| formula | symmetry | case | experiment | functional | remark | result |
|---|---|---|---|---|---|---|
| Nb3SiC | Cmcm | - | - | r2SCAN meta-GGA | - | volume 14 Å³/atom |
| (01-12) V4Sc2O9 surface | No. 165 | - | - | r2SCAN meta-GGA | - | surface energy γ 1.3 J/m² |
| CrNa2O4 | No. 63 | - | - | r2SCAN meta-GGA | - | B_0 45 GPa |
| (201) ThCe2CaN4 surface | No. 65 | - | - | r2SCAN meta-GGA | - | surface energy γ 0.8 J/m² |
| Ba2Cu7As6O24 | No. 2 | - | - | HSE06 hybrid DFT | - | Λ at κ_cum/κ_L = 0.5 (HSE06 phonon BTE, 300 K) 18.8 nm; relative weight of the four-phonon channel in the scattering of phonons that carry heat, from HSE06-based Boltzmann transport at room temperature 17.7 % |
| (110) Bi2Tl3Rb3 surface | No. 63 | - | - | r2SCAN meta-GGA | - | surface energy γ 0.2 J/m² |
| (001) ordered CuGaTe1.5Se0.5 surface | No. 5 | - | - | r²SCAN+rVV10 | - | surface energy γ 0.6 J/m² |
| Cu5Na2Si4O14 | No. 2 | - | - | HSE06 hybrid DFT | with a line 87% as strong at 486 cm⁻¹ | ω of the strongest Raman mode in HSE06 101 cm⁻¹ |
| ordered Cd0.5Zn1.5AuGaS4 | No. 1 | - | - | HSE06 hybrid DFT | - | phonon thermal conductivity in the direction of highest conductivity at room temperature from HSE06 Boltzmann transport calculations 0.44 W/m·K |
| TaNiO4 | No. 109 | - | - | r2SCAN meta-GGA | - | magnetic moment per atom 0.2 μB/atom |
| BaCuO2 | Cmcm | (010) surface | - | r2SCAN meta-GGA | - | ionization potential 2.5 eV |
| hübnerite (WMnO4) | - | - | volume = 11.58 Å³/atom (diffraction) | r²SCAN+U | - | volume 12 Å³/atom |
| Mg3Ga2S6 | R3 | (11-20) surface | - | r²SCAN+rVV10 | - | surface energy γ 0.6 J/m² |
| InZn2AgSe4 | No. 31 | - | - | HSE06 hybrid DFT | - | calculated band gap 1.6 eV |
| W2Si | No. 140 | - | - | r2SCAN meta-GGA | - | calculated band gap 0.0 eV |
| Sc2HfN3 | P-3m1 | - | - | DFT (PBEsol) | - | phonon contribution to the resistivity at room temperature along the best-conducting axis, including spin-orbit effects 11.10 micro-ohm cm; maximum-to-minimum directional resistivity ratio including the spin-orbit interaction 1.37; phonon-limited resistivity at 77 K from the Ziman formula, including spin-orbit coupling 0.68 micro-ohm cm; relative temperature coefficient of the electron-phonon resistivity, d(ln ρ)/dT, at room temperature with spin-orbit coupling (SOC) 0.498 % per K; Drude scattering time τ at room temperature (with SOC) 13.8 fs; ħω_p (PBEsol+SOC) 5.39 eV |